Simulation summary

Crystal & Symmetry & Case & Functional & Remark & Volume [A^3/atom] & measured \\
\hline
FeNbO4 & Cmmm & -1% biaxial strain in the (001) plane & PBEsol & not the ground state & 10.9 & unstrained FeNbO4 (P2/c): volume = 10.82 Å³/atom (diffraction) \\